Computed values

MgB₂F₈ (space group P-3m1) | PBEsol+D3(BJ) | mean electronic dielectric constant ε_∞: 1.801 | long-wavelength refractive index n_∞ averaged over polarisation directions: 1.342 | n_e − n_o: 0.000
SnNi₂Hf₂ (space group P4/mbm) | DFT-PBE | density of states N(E) averaged over approximately E_F ± 0.2 eV: 0.438 states/eV per atom
NiCoFe₂B₂ (space group Pma2) | r2SCAN+rVV10 | density of states N(E) averaged over approximately E_F ± 0.4 eV: 0.585 states/eV per atom | spin polarisation of the electronic states near the Fermi level: -51.22 % | maximum local spin moment: 2.404 Bohr magnetons
ZnAuP₃ (space group C2/m), [100] axis strained uniaxially by -1.5% | DFT-PBEsol | lattice parameter a: 5.877 Å | length of lattice vector b: 14.75 Å | cell parameter along the c axis: 4.614 Å | calculated density: 6.621 g/cm³ | average nearest-neighbor distance: 2.271 Å | shortest bond length from Au to its first coordination sphere: 2.331 Å
ZnSnS₂ (space group Pm), uniaxial strain ∥ [100]: +2%, transverse dimensions constant | rVV10 (remark: doubtful: the gap is so narrow that the bands may be crossed or inverted) | calculated direct band gap: 0.161 eV
ordered AlP₀.₆₂₅As₀.₃₇₅ (space group Pm) | DFT-PBEsol | calculated direct band gap: 1.640 eV
GeC5 (space group P3m1), -1.2% biaxial strain in the (0001) plane | PET-OMat-S (machine-learned potential) | strain-induced change in total energy: 4.226 meV atom⁻¹ | average of the two in-plane principal stresses (tension taken as positive): -7.449 GPa
germanium-I | DFT (LDA) | polycrystalline shear modulus in the Voigt-Reuss-Hill approximation: 55.34 GPa | Hill-averaged Young's modulus: 132.5 GPa | C11: 127.9 GPa | C12: 45.31 GPa | C44: 67.32 GPa [experiment: shear modulus = 55.3 GPa, Young's modulus = 130 GPa, C11 = 129 GPa (diamond), C12 = 48.3 GPa (single crystal, 300 K), C44 = 66.66 GPa (single crystal, 298 K)]